Calculated properties

formula	symmetry	observed	theory	result
YGaO3	C2/m	-	DFT-PBE	density 4.949 g/cm³; mean distance to the nearest neighbour 1.939 Å; lattice constant a 13.45 Å; lattice constant b 3.386 Å; lattice constant c 6.186 Å; β of the conventional cell 100.0 °
GeBiInSe4	I-4m2	-	DFT-PBE	density 6.303 g/cm³; mean distance to the nearest neighbour 2.833 Å; lattice constant a 5.788 Å; lattice constant c 11.20 Å; mean distance from the In site to its 6 nearest neighbours 2.854 Å
gold dioxide	Fd-3m	-	rVV10	density 7.514 g/cm³; mean distance to the nearest neighbour 2.140 Å; lattice constant a 9.320 Å; shortest distance from Au to another atom 2.140 Å
cubic perovskite SrNbO3	Pm-3m	a = 4.02 Å (cubic perovskite)	DFT-PBEsol	density 5.872 g/cm³; mean distance to the nearest neighbour 2.173 Å; lattice constant a 4.013 Å; mean distance from the Nb site to its 6 nearest neighbours 2.006 Å
h-zirconium ruthenium phosphide	-	a = 6.459, c = 3.778 Å (Fe2P type, 298 K)	DFT-PBEsol	density 8.291 g/cm³; mean distance to the nearest neighbour 2.527 Å; lattice constant a 6.410 Å; lattice constant c 3.770 Å; mean distance from the Zr site to its 15 nearest neighbours 2.968 Å
Cs3NbAl2Ge3	P-62m	-	DFT-PBE	density 3.982 g/cm³; mean distance to the nearest neighbour 3.033 Å; lattice constant a 7.599 Å; lattice constant c 6.367 Å; mean distance from the Ge site to its 3 nearest neighbours 2.533 Å
layered perovskite Sr2MoO4	-	a = 3.92, c = 12.84 Å (K2MgF4 type)	DFT-PBEsol	density 5.757 g/cm³; mean distance to the nearest neighbour 2.120 Å; lattice constant a 3.879 Å; lattice constant c 12.85 Å; mean distance from the Mo site to its 6 nearest neighbours 1.993 Å
sodium hexafluoroscandate	Fm-3m	Na3ScF6 (β, P21/c): density 2.87 g/cm³ (X-ray density, X-ray diffraction)	DFT (r2SCAN)	density 2.662 g/cm³; mean distance to the nearest neighbour 2.199 Å; lattice constant a 8.285 Å; mean distance from the Sc site to its 6 nearest neighbours 1.998 Å